Rb2AgRhCl6 (Fm-3m, no. 225)
functional: HSE
calculated least direct gap: 2.29 eV

CsVCl3 (P63/mmc, no. 194)
functional: r2SCANh
band gap by r2SCANh: 3.97 eV
excess of the least direct gap over the band gap by r2SCANh: 0.00 eV

GdScF6 (Fm-3m, no. 225)
functional: r²SCAN
remark: the magnetic order is undecided
largest atomic moment: 6.84 μB
magnetisation: 0.54 T
lead of parallel spins over the best other order: 0.0 meV per magnetic atom

KMnI4 (R-3)
functional: GGA-PBE
density: 3.89 g/cm³
energy above competing phases: 41 meV/atom
cohesive energy: 2.36 eV/atom

CsV2O5 (P4/n)
functional: r2SCAN+U
density: 3.20 g/cm³
lab value: CsV2O5 (monoclinic, P21/c): density 3.87 g/cm³

Rb2(N3)I (P4/mbm, no. 127)
functional: HSE
calculated band gap: 5.26 eV

Mn(OH)3 (P212121, no. 19)
functional: a test of r2SCAN+U+rVV10's magnetic order (no splitting calculated)
mean altermagnetic splitting in HSE06: 0.000 eV

Na3WN3 (Pc, no. 7)
functional: HSE
calculated band gap: 2.79 eV

GdPtSi2 (Cmcm)
functional: r²SCAN
formation energy: -1.03 eV per atom

LuOI (R-3m, no. 166)
functional: r2SCANh
volume: 23.1 Å³ per atom
lab value: LuOI (P4/nmm): volume 22.80 Å³/atom (293 K, diffraction)

CoMn3O8 (Pm, no. 6)
functional: r2SCAN+U
largest atomic moment: 2.59 μB
magnetisation: 0.00 T

CoMn2O4 (Imma, no. 74)
functional: r2SCAN+rVV10
formation energy: -1.85 eV per atom

CrPuO3 (Pnma)
functional: r2SCAN+U
net magnetic moment: 0.00 μB per atom

MgPtAs (F-43m, no. 216)
functional: r²SCAN
volume: 18.5 Å³ per atom

CsBeAs (C2/m)
functional: HSEsol
net magnetic moment: 0.00 μB per atom

K3NbH6 (P21/c, no. 14)
functional: r²SCAN
calculated least direct gap: 0.78 eV